formula	space group	method	volume per atom [Å^3/atom]	measured
RbSc3Se4	P6_3/mmc	r2SCAN+rVV10	23.4	-
ScSbTe3	P2_1/m	r2SCAN+rVV10	31.9	-
Mn4FeGa	C2/m	PBEsol	11.3	-
BaEu7Er8Te16	R-3m	r2SCAN+rVV10	31.0	-
Be2C	Fm-3m	HSE06	6.7	volume 6.77 Å³/atom (diffraction)
Ba2Zn6Si3	P-62m	r2SCAN	20.8	-
Zr2B	R-3m	r2SCAN	17.0	-
Cu2BeGeS4	I-42m	r2SCAN	17.1	-
Ba16Cu15GaO24	Cm	r2SCAN	21.1	-
BaIn2	Imma	r2SCAN+rVV10	31.9	-
K2PtIn	P4/nmm	r2SCAN	37.5	-
Sr16Rh8Ta7NbO48	I4/m	r2SCANh	12.4	-